{"compound": "Hg6CdTe7", "space_group": "R3m", "method": "SG4", "remark": "doubtful: it includes the strain energy of another functional's geometry", "enthalpy of formation [eV per atom]": -0.1}
{"compound": "TiMgO3", "space_group": "Cmcm", "method": "r2SCAN+D3(BJ)", "enthalpy of formation [eV per atom]": -3.2, "experimental value": "TiMgO3 (R-3): formation enthalpy -1570 kJ/mol, or -3.26 eV/atom (298 K, Kubaschewski's thermochemical tables)"}
{"compound": "TiZr2S6", "space_group": "C2/m", "method": "rVV10", "enthalpy of formation [eV per atom]": -1.6}
{"compound": "NaKSe", "space_group": "R-3m", "method": "DFT-r2SCAN", "enthalpy of formation [eV per atom]": -0.8}
{"compound": "TiZnN2", "space_group": "P3m1", "method": "RPA@r2SCAN", "enthalpy of formation [eV per atom]": -0.9}
{"compound": "GaPtNiLa", "space_group": "R3m", "method": "r2SCAN+rVV10", "enthalpy of formation [eV per atom]": -0.8}
{"compound": "CuAgBa2", "space_group": "R3m", "method": "DFT-HSE06", "enthalpy of formation [eV per atom]": -0.2}
{"compound": "In6As5Sb", "space_group": "P3m1", "method": "PET-MAD-S 1.6 (machine-learned potential)", "enthalpy of formation [eV per atom]": -0.3}
{"compound": "SnPbO3", "space_group": "Cmcm", "method": "N12", "enthalpy of formation [eV per atom]": -1.4}
{"compound": "Al2GaNiCu2Ti3", "space_group": "Amm2", "method": "DFT-HSE06", "enthalpy of formation [eV per atom]": -0.4}
{"compound": "ZrBa6Se5O3", "space_group": "Fmm2", "method": "MACE-MPA-0 (machine-learned potential)", "enthalpy of formation [eV per atom]": -2.2}
{"compound": "SnGeSeTe", "space_group": "Pmc21", "method": "r2SCAN+rVV10", "enthalpy of formation [eV per atom]": -0.2}
{"compound": "BiMgBaH", "space_group": "P4/nmm", "method": "SevenNet-l3i5 (machine-learned potential)", "enthalpy of formation [eV per atom]": -0.6}
{"compound": "Na2CsSbSeS3", "space_group": "Cm", "method": "PET-OMAD-S+D3(BJ) (machine-learned potential)", "enthalpy of formation [eV per atom]": -0.9}
{"compound": "LaMgSi", "space_group": "I41md", "method": "DFT-r2SCAN", "enthalpy of formation [eV per atom]": -0.5}
{"compound": "NbAlPb2O6", "space_group": "Fm-3m", "method": "SOGGA", "enthalpy of formation [eV per atom]": -2.2}
{"compound": "SnSi4C5", "space_group": "R3m", "method": "DFT (LDA)", "remark": "doubtful: it includes the strain energy of another functional's geometry", "enthalpy of formation [eV per atom]": 0.1}
{"compound": "Mg2Pb4S3Se3", "space_group": "Cm", "method": "DFT-r2SCAN", "enthalpy of formation [eV per atom]": -0.9}
{"compound": "SnPb4SSe4", "space_group": "R3m", "method": "DFT (LDA)", "enthalpy of formation [eV per atom]": -0.6}
{"compound": "BiCa4Se2I", "space_group": "I4/mmm", "method": "DFT-r2SCAN", "enthalpy of formation [eV per atom]": -1.8}
{"compound": "Cu3Au-type Ir3Ti", "method": "SevenNet-0 (machine-learned potential)", "enthalpy of formation [eV per atom]": -0.7}
{"compound": "Sc3RuAg2", "space_group": "P4/mmm", "method": "vdW-DF3-opt2", "enthalpy of formation [eV per atom]": -0.5}
{"compound": "PdMoZr4", "space_group": "P4/mmm", "method": "DFT-r2SCAN", "enthalpy of formation [eV per atom]": -0.2}
{"compound": "VMnGa2", "space_group": "F-43m", "method": "RPA@PBEsol", "remark": "doubtful: it includes the strain energy of another functional's geometry", "enthalpy of formation [eV per atom]": 0.0}
{"compound": "Pd3Fe", "space_group": "I4/mmm", "method": "SevenNet-l3i5 (machine-learned potential)", "enthalpy of formation [eV per atom]": -0.1, "experimental value": "Pd3Fe (Pm-3m): formation enthalpy -63.99 kJ/mol, or -0.1658 eV/atom (high-temperature direct synthesis calorimetry)"}
{"compound": "AgZnSrBa", "space_group": "F-43m", "method": "MS2", "enthalpy of formation [eV per atom]": -0.1}
{"compound": "Pt3TeSe5", "space_group": "P3m1", "method": "r2SCAN+D3(BJ)", "enthalpy of formation [eV per atom]": -0.4}
{"compound": "In6PAs4Sb", "space_group": "P3m1", "method": "PET-MAD-S 1.6 (machine-learned potential)", "enthalpy of formation [eV per atom]": -0.3}
{"compound": "GaPO2S2", "space_group": "P1", "method": "DFT-PBEsol", "enthalpy of formation [eV per atom]": -1.3}
{"compound": "L12 Ir3Nb", "method": "DFT-PBEsol", "enthalpy of formation [eV per atom]": -0.6}
{"compound": "Sr3Ca2BaF6", "space_group": "C2/m", "method": "DFT-PBEsol", "enthalpy of formation [eV per atom]": -2.8}
{"compound": "Ti6Hf2NbIn3", "space_group": "Cmmm", "method": "DFT-r2SCAN", "enthalpy of formation [eV per atom]": -0.1}